First-principles data

DFT (PBEsol) run on reidite-type hafnium silicate finished: shear modulus (VRH average) = 119.1 GPa, Hill-averaged Young's modulus = 309.5 GPa, elastic constant C11 = 467.8 GPa, elastic constant C12 = 198.8 GPa, elastic constant C13 = 158.7 GPa; vs experiment: HfSiO4 (I41/amd): Young's modulus 297 GPa (powder, nanoindentation)
PET-OMat-S (machine-learned potential) run on YScIn2N4 (No. 99) finished: shear modulus (VRH average) = 100.7 GPa, Hill-averaged Young's modulus = 250.8 GPa, elastic constant C11 = 301.5 GPa, elastic constant C12 = 56.30 GPa, elastic constant C13 = 122.0 GPa, elastic constant C33 = 274.6 GPa
PET-OMat-S (machine-learned potential) run on Al2TaRu3 (No. 123) finished: shear modulus (VRH average) = 112.3 GPa, Hill-averaged Young's modulus = 286.1 GPa, elastic constant C11 = 372.0 GPa, elastic constant C12 = 146.9 GPa, elastic constant C13 = 119.0 GPa, elastic constant C33 = 385.1 GPa
DFT (PBEsol) run on AlBP2 (No. 156) finished: shear modulus (VRH average) = 72.07 GPa, Hill-averaged Young's modulus = 177.0 GPa, elastic constant C11 = 201.5 GPa, elastic constant C12 = 48.90 GPa, elastic constant C13 = 46.52 GPa
SevenNet-l3i5 (machine-learned potential) run on NaTaAs2 (No. 166) finished: shear modulus (VRH average) = 16.22 GPa, Hill-averaged Young's modulus = 43.23 GPa, elastic constant C11 = 72.14 GPa, elastic constant C12 = 29.47 GPa, elastic constant C13 = 34.13 GPa, elastic constant C33 = 51.89 GPa
PET-OMat-S (machine-learned potential) run on InAuCuSb (No. 156) finished: shear modulus (VRH average) = 22.39 GPa, Hill-averaged Young's modulus = 61.38 GPa, elastic constant C11 = 100.6 GPa, elastic constant C12 = 71.91 GPa, elastic constant C13 = 62.67 GPa, elastic constant C33 = 117.7 GPa
DFT (PBEsol) run on antifluorite rubidium sulfide finished: shear modulus (VRH average) = 8.12 GPa, Hill-averaged Young's modulus = 21.22 GPa, elastic constant C11 = 32.07 GPa, elastic constant C12 = 11.54 GPa, elastic constant C44 = 6.93 GPa
PET-OMAD-S (machine-learned potential) run on InGa2AlP4 (No. 121) finished: shear modulus (VRH average) = 38.28 GPa, Hill-averaged Young's modulus = 98.28 GPa, elastic constant C11 = 108.2 GPa, elastic constant C12 = 58.78 GPa, elastic constant C13 = 58.95 GPa, elastic constant C33 = 111.8 GPa
PET-OMAD-S (machine-learned potential) run on fcc Ca (Fm-3m), at 3 GPa finished: shear modulus (VRH average) = 10.05 GPa, Hill-averaged Young's modulus = 26.68 GPa, elastic constant C11 = 30.75 GPa, elastic constant C12 = 23.24 GPa, elastic constant C44 = 18.94 GPa, Voigt-Reuss-Hill Poisson ratio ν_VRH = 0.327; vs experiment: Ca (Fm-3m) at ambient pressure: C11 22.8 GPa (single crystal), C12 18.2 GPa, C44 16.3 GPa (inelastic neutron scattering); Ca (fcc, Fm-3m) at ambient pressure: shear modulus 7.36 GPa (298 K, annealed), Poisson's ratio 0.31 (polycrystal, derived from measured elastic moduli); Ca (α (Cu type, fcc), Fm-3m) at ambient pressure: Young's modulus 19.6 GPa (348 K)
PET-OMAD-S (machine-learned potential) run on Ga2InAs2Sb (No. 119) finished: shear modulus (VRH average) = 28.24 GPa, Hill-averaged Young's modulus = 72.19 GPa, elastic constant C11 = 97.84 GPa, elastic constant C12 = 22.18 GPa, elastic constant C13 = 41.95 GPa, elastic constant C33 = 80.12 GPa
DFT (PBEsol) run on YTlTe2 (No. 166) finished: shear modulus (VRH average) = 21.66 GPa, Hill-averaged Young's modulus = 54.07 GPa, elastic constant C11 = 62.17 GPa, elastic constant C12 = 16.92 GPa, elastic constant C13 = 26.12 GPa
PET-OMAD-S (machine-learned potential) run on Na2AuSn (F-43m) finished: shear modulus (VRH average) = 16.32 GPa, Hill-averaged Young's modulus = 43.55 GPa, elastic constant C11 = 56.26 GPa, elastic constant C12 = 37.66 GPa, elastic constant C44 = 23.77 GPa, Voigt-Reuss-Hill Poisson ratio ν_VRH = 0.335
PET-OMat-S (machine-learned potential) run on TiWMoNi (No. 216) finished: shear modulus (VRH average) = 61.38 GPa, Hill-averaged Young's modulus = 166.8 GPa, elastic constant C11 = 245.5 GPa, elastic constant C12 = 172.4 GPa, elastic constant C44 = 86.86 GPa, Voigt-Reuss-Hill Poisson ratio ν_VRH = 0.359
MACE-MPA-0 (machine-learned potential) run on MoRu2Al (No. 225) finished: shear modulus (VRH average) = 72.44 GPa, Hill-averaged Young's modulus = 199.6 GPa, elastic constant C11 = 314.7 GPa, elastic constant C12 = 250.0 GPa, elastic constant C44 = 123.2 GPa, Voigt-Reuss-Hill Poisson ratio ν_VRH = 0.378
DFT (PBEsol) run on RuRhAl2 (No. 123), 1 + 1 superlattice finished: shear modulus (VRH average) = 120.1 GPa, Hill-averaged Young's modulus = 304.0 GPa, unscreened plasma energy averaged over polarisation directions = 5.839 eV, basal-plane Drude plasma energy ħω_p = 5.858 eV, Drude plasma energy ħω_p along the c axis = 5.802 eV, direction-averaged ρλ = 10.53 10⁻¹⁶ Ω m²
PET-OMat-S (machine-learned potential) run on MoGeSi (No. 43) finished: shear modulus (VRH average) = 86.76 GPa, Hill-averaged Young's modulus = 222.4 GPa, Voigt-Reuss-Hill Poisson ratio ν_VRH = 0.282, longitudinal sound velocity v_l (polycrystalline) = 6.173 km/s, aggregate shear-wave velocity V_S = 3.402 km/s, Debye temperature from elastic wave velocities = 462.7 K
PET-OMAD-S (machine-learned potential) run on SrWSe4 (No. 88) finished: shear modulus (VRH average) = 9.29 GPa, Hill-averaged Young's modulus = 25.45 GPa, elastic constant C11 = 49.98 GPa, elastic constant C12 = 25.64 GPa, elastic constant C13 = 25.70 GPa, elastic constant C33 = 40.00 GPa
DFT (PBEsol) run on 4H-germanium, started as P63/mmc finished: shear modulus (VRH average) = 45.50 GPa, Hill-averaged Young's modulus = 110.9 GPa, elastic constant C11 = 130.4 GPa, elastic constant C12 = 36.46 GPa, elastic constant C13 = 27.98 GPa, elastic constant C33 = 145.6 GPa; vs experiment: Ge (Fd-3m): shear modulus 54.5 GPa (isotropic aggregate from single-crystal elastic constants), Young's modulus 131.9 GPa (298 K)
SevenNet-0 (machine-learned potential) run on MgGeO2 (No. 166) finished: shear modulus (VRH average) = 41.66 GPa, Hill-averaged Young's modulus = 113.4 GPa, elastic constant C11 = 213.4 GPa, elastic constant C12 = 51.70 GPa, elastic constant C13 = 107.3 GPa, elastic constant C33 = 321.2 GPa
PET-MAD-S 1.6 (machine-learned potential) run on MoTiGe2Si2 (F222) finished: shear modulus (VRH average) = 122.3 GPa, Hill-averaged Young's modulus = 291.4 GPa, Voigt-Reuss-Hill Poisson ratio ν_VRH = 0.192, longitudinal sound velocity v_l (polycrystalline) = 6.941 km/s, aggregate shear-wave velocity V_S = 4.287 km/s, Debye temperature from elastic wave velocities = 579.2 K
DFT (PBEsol) run on CaMgO2 (P4/mmm) finished: shear modulus (VRH average) = 93.61 GPa, Hill-averaged Young's modulus = 226.8 GPa, ω_max(Γ) of the simulation cell = 501.9 1/cm, E_mix (ref. CaO and MgO, both Fm-3m) = 156.3 meV per atom, Voigt-Reuss-Hill Poisson ratio ν_VRH = 0.212, longitudinal sound velocity v_l (polycrystalline) = 8.674 km/s
DFT (PBEsol) run on SnGeO4 (No. 65) finished: shear modulus (VRH average) = 105.2 GPa, Hill-averaged Young's modulus = 270.6 GPa, Voigt-Reuss-Hill Poisson ratio ν_VRH = 0.287, longitudinal sound velocity v_l (polycrystalline) = 7.326 km/s, aggregate shear-wave velocity V_S = 4.007 km/s
DFT (PBEsol) run on Zr3TiO8 (No. 21) finished: shear modulus (VRH average) = 40.98 GPa, Hill-averaged Young's modulus = 114.5 GPa, ω_max(Γ) of the simulation cell = 809.6 1/cm, E_mix (ref. TiO2 and ZrO2, both I41/amd) = 19.48 meV per atom, Voigt-Reuss-Hill Poisson ratio ν_VRH = 0.397, longitudinal sound velocity v_l (polycrystalline) = 7.216 km/s
DFT (PBEsol) run on YSc2AlN4 (No. 65) finished: shear modulus (VRH average) = 134.3 GPa, Hill-averaged Young's modulus = 330.6 GPa, Voigt-Reuss-Hill Poisson ratio ν_VRH = 0.231, longitudinal sound velocity v_l (polycrystalline) = 8.915 km/s, aggregate shear-wave velocity V_S = 5.274 km/s, Debye temperature from elastic wave velocities = 776.1 K